Computed values

tetragonal Cl6MoTl2 [I4/mmm] by r2SCAN+U -> magnetic moment per atom 0.00 μ_B/atom
CaCO3 [R3m] by HSE06 hybrid DFT -> magnetic moment per atom 0.00 μ_B/atom
rock salt BHf by DFT (PBE) -> magnetic moment per atom 0.00 μ_B/atom
LuZnAl [R-3m] by r2SCAN meta-GGA -> magnetic moment per atom 0.00 μ_B/atom
trigonal MgMnO6Te [P312] by r2SCAN+U -> magnetic moment per atom 0.00 μ_B/atom
tetragonal Ge3Sb3VZr2 [P4/nmm] by r2SCAN meta-GGA -> magnetic moment per atom 0.00 μ_B/atom
MnPd2F6 [P42/mnm] by HSE06 hybrid DFT -> magnetic moment per atom 0.11 μ_B/atom
Cr3Ir4O14 [P42/mnm] by r2SCAN+U -> magnetic moment per atom 0.00 μ_B/atom
orthorhombic AlB2Cr2 [Cmmm] by r2SCAN meta-GGA -> magnetic moment per atom 0.00 μ_B/atom
orthorhombic Ba5In4S7Te4 [Imm2] by HSEsol -> magnetic moment per atom 0.00 μ_B/atom
FeSO5 [P-1] by r2SCAN+U -> magnetic moment per atom 0.00 μ_B/atom
cubic Cu7LaO12 [Im-3] by r2SCAN meta-GGA -> magnetic moment per atom 0.00 μ_B/atom
Zr2NiIn8 [P4/mmm] by r2SCAN meta-GGA -> magnetic moment per atom 0.00 μ_B/atom
trigonal Cs4Fe2O3S2 [P-3m1] by r2SCAN+rVV10 -> magnetic moment per atom 0.00 μ_B/atom
LaThO2N [P3m1] by r2SCAN meta-GGA -> magnetic moment per atom 0.00 μ_B/atom
rosiaite-type MnO6Sb2 by DFT (PBE) -> magnetic moment per atom 0.00 μ_B/atom; vs measured: saturation moment per atom = 0.5444 μB (powder, in a saturating field, 2.4 K, pulsed-field magnetisation up to 25 T)
rhombohedral Cs3CuO3 [R3] by DFT (PBE) -> magnetic moment per atom 0.29 μ_B/atom
orthorhombic CuS2Tl [Pna21] by DFT (PBE) -> magnetic moment per atom 0.00 μ_B/atom
KScO2 [R-3m] by DFT (PBE) -> magnetic moment per atom 0.00 μ_B/atom
monoclinic Cs3F6Ni [C2/m] by r2SCAN+U (remark: the magnetic order is undecided) -> magnetic moment per atom 0.10 μ_B/atom
SnRu2S4 [Fd-3m] by DFT (PBE) -> magnetic moment per atom 0.00 μ_B/atom
ThIn [I4/mmm] by DFT (PBEsol) -> magnetic moment per atom 0.00 μ_B/atom
cubic Lu3Pt [Pm-3m] by DFT (PBE) -> magnetic moment per atom 0.00 μ_B/atom
cubic Cl2Mn [Pn-3m] by r2SCAN+U -> magnetic moment per atom 0.00 μ_B/atom
rhombohedral KTe2Zr [R3m] by r2SCAN+rVV10 -> magnetic moment per atom 0.00 μ_B/atom
cubic F2Ge [P213] by r2SCAN+rVV10 -> magnetic moment per atom 0.00 μ_B/atom
cubic HfNi2Zn [Fm-3m] by r2SCAN meta-GGA -> magnetic moment per atom 0.00 μ_B/atom
BaFe2Al9 [P6/mmm] by r2SCAN meta-GGA -> magnetic moment per atom 0.00 μ_B/atom
HgCr2O4 [Fd-3m] by HSE06 hybrid DFT -> magnetic moment per atom 0.86 μ_B/atom
MnPdH2 [P4/mmm] by r2SCAN meta-GGA -> magnetic moment per atom 0.00 μ_B/atom
tetragonal CaO3Sn [I4/mcm] by HSE06 hybrid DFT -> magnetic moment per atom 0.00 μ_B/atom
Fr2AgTaS4 [Fddd] by HSEsol -> magnetic moment per atom 0.00 μ_B/atom